Simulation summary

ordered Sn₀.₂₅Ge₀.₁₂₅Si₀.₆₂₅ [P3m1, trigonal], (0001) in-plane biaxial strain of -1.6%; PET-OMat-S (machine-learned potential) (remark: without LO-TO splitting); maximum zone-center phonon frequency (no LO-TO splitting) 448 cm-1
NbRh [P4/mmm]; SevenNet-l3i5 (machine-learned potential) (remark: without LO-TO splitting); maximum zone-center phonon frequency (no LO-TO splitting) 163 cm-1
ordered Rb₂Se₀.₅Te₀.₅ [R3̄m, rhombohedral]; vdW-DF3-opt1 (remark: without LO-TO splitting); maximum zone-center phonon frequency (no LO-TO splitting) 109 cm-1
LuCoC₂ [Amm2, orthorhombic]; HSE06 (remark: doubtful: the differences between the cells may be largely numerical noise or rounding; without LO-TO splitting); maximum zone-center phonon frequency (no LO-TO splitting) 1385 cm-1
RbLuS₂ [P6₃/mmc, hexagonal]; r²SCAN (remark: without LO-TO splitting); maximum zone-center phonon frequency (no LO-TO splitting) 292 cm-1
β-lead dioxide, +1.5% biaxial strain in (110), no Poisson relaxation; r²SCAN (remark: without LO-TO splitting); maximum zone-center phonon frequency (no LO-TO splitting) 608 cm-1; vs expt.: unstrained PbO2 (P42/mnm): highest zone-centre phonon = 653 cm⁻¹ (Raman)
Ag5SnSb [P4/mmm]; HSE06 (remark: without LO-TO splitting); maximum zone-center phonon frequency (no LO-TO splitting) 153 cm-1
AgAlP₂Se₅S [P1, triclinic]; SevenNet-0+D3(BJ) (machine-learned potential) (remark: without LO-TO splitting); maximum zone-center phonon frequency (no LO-TO splitting) 461 cm-1
chalcopyrite CdSiSb₂; r²SCAN (remark: without LO-TO splitting); maximum zone-center phonon frequency (no LO-TO splitting) 333 cm-1
La₄NiPt₃Si₄ [C2, monoclinic], pressure: 1.5 GPa; GGA-PBEsol (remark: without LO-TO splitting); maximum zone-center phonon frequency (no LO-TO splitting) 351 cm-1
TiTaW₄ [Cmmm, orthorhombic]; PET-OMAD-S (machine-learned potential) (remark: without LO-TO splitting); maximum zone-center phonon frequency (no LO-TO splitting) 249 cm-1
rubidium calcium bromide (RbCaBr₃) [Pm3̄m, cubic]; optB88-vdW (remark: without LO-TO splitting); maximum zone-center phonon frequency (no LO-TO splitting) 221 cm-1
NaLi₂MoF₆ [R3̄, rhombohedral]; GGA-PBEsol (remark: without LO-TO splitting); maximum zone-center phonon frequency (no LO-TO splitting) 527 cm-1
BaMgSe₂ [Cmcm, orthorhombic]; r²SCAN (remark: without LO-TO splitting); maximum zone-center phonon frequency (no LO-TO splitting) 319 cm-1
half-Heusler LuNiSb, pressure: 2 GPa; PET-OMAD-S (machine-learned potential) (remark: without LO-TO splitting); maximum zone-center phonon frequency (no LO-TO splitting) 190 cm-1
cubic copper nitride; GGA-PBEsol (remark: without LO-TO splitting); maximum zone-center phonon frequency (no LO-TO splitting) 673 cm-1; vs expt.: Cu3N (cubic anti-ReO3, Pm-3m): highest zone-centre phonon = 629.1 cm⁻¹ (film, FTIR reflectivity and transmissivity)